Simulation summary

crystal, space group, system, functional, remark, result, measured
hexagonal NiSe (101̄0), P6₃/mmc, film thickness 12.7 Å, DFT (PBEsol), -, E_surf 0.66 J/m2, -
Ge2SiC, Pmn21, "neutral C vacancy, 32-atom cell, from the pure elements", PET-OMat-S (machine-learned potential), -, formation enthalpy 1.56 eV, -
Si₆GeC₅, P31m, -, DFT (PBE), -, a-axis length 5.598 angstrom; lattice constant c 5.316 angstrom, -
TiSi₂ (010), Immm, film thickness 5.1 Å, RPBE, doubtful: it includes the strain energy of another functional's geometry, E_surf 1.68 J/m2, -
matlockite-type BaFBr, P4/nmm, "neutral Ba vacancy (V_{Ba}), 24-atom simulation cell, with respect to the elemental phases", SevenNet-0 (machine-learned potential), -, formation enthalpy 8.03 eV, -
Sc₆CdIn, P6̄m2, "Hg at the In position (Hg_{In}), site fraction 1/6", SevenNet-0 (machine-learned potential), -, substitutional energy 0.34 eV, -
Ta₂WSi₆ (001), C222, film thickness 19.6 Å, DFT (PBEsol), -, workfunction 4.11 eV, -
YAlInN₃ (112̄0), P3m1, film thickness 9.7 Å, r²SCAN0, -, valence band maximum below the vacuum level 4.70 eV, -
Zr₃Ru₃VSi₂ (101̄0), P6̄2m, film thickness 22.9 Å, DFT (r2SCAN), -, DOS within ~0.2 eV of EF 0.675 states/eV per atom, -
SrH₂ (311), Fm3̄m, film thickness 10.6 Å, DFT (PBEsol), -, "theoretical direct gap Eg,dir 2.030 eV", -
L12 AuAg₃ (111), Pm3̄m, film thickness 9.4 Å, LDA (VWN), doubtful, DOS within ~0.2 eV of EF 0.214 states/eV per atom, -
Cu3Sn, P63/mmc, "Co substituting for Cu, 8.33% Co", DFT (PBEsol), doubtful, M_tot per cell 0.730 μB; maximum atom-resolved spin moment 0.691 μB, -
Bi₃SbSeTe₅, P1, "Pb at the Sb position (Pb_{Sb}), site fraction 1/4", optB88-vdW, doubtful: it includes the strain energy of another functional's geometry, substitutional energy -0.24 eV, -
CdZnSeTe, P3m1, "neutral Cd-on-Te antisite defect (Cd_{Te}), calculated in a cell of 36 atoms", PBE+D3(BJ), doubtful, M_tot per cell 0.000 μB, -
B₂NP, Cm, "O at the N position (O_{N}) (site 1 of 3), site fraction 1/8", DFT (PBEsol), doubtful: it includes the strain energy of another functional's geometry, substitutional energy -1.19 eV, -
3R-GaSe, -, "2D sheet, 2L", r²SCAN+D4, -, valence band maximum below the vacuum level 5.70 eV, GaSe (P-6m2): ionisation energy = 5.4 eV (ultraviolet photoemission in ultrahigh vacuum)
In₄Ga₃P₆As, Cm, "neutral P-on-In antisite defect (P_{In}) (site 3 of 4), 28-atom simulation cell, with respect to the elemental phases", DFT (PBEsol), -, formation enthalpy 2.07 eV, -
GaAl₂As₃ (100), Imm2, film thickness 6.0 Å, PW91, -, valence band maximum below the vacuum level 5.16 eV, -
GaB₅N₅As, P1, -, r²SCAN+D3(BJ)-ATM, -, volume per atom 12.4 Å3/atom, -
rock-salt KF (001), -, film thickness 10.8 Å, DFT (PBEsol), -, valence band maximum below the vacuum level 6.06 eV, KF (Fm-3m): ionisation energy = 10.44 eV (photoelectric threshold)
Ti₂Co₃Al₃ (112̄0), R3m, film thickness 5.5 Å, DFT (PBEsol), -, net magnetization 0.57 μB per atom, -
alpha-ZrSi, Pnma, "(001) surface, 5.3 Å film", DFT (PBEsol), -, workfunction 4.03 eV, -
Ba₂PCl (112̄0), R3̄m, film thickness 9.2 Å, DFT (r2SCAN), -, "theoretical direct gap Eg,dir 1.530 eV", -
WMoTe₄, Cm, -, optB88-vdW, doubtful, effective mass of electrons 0.50 m_0, -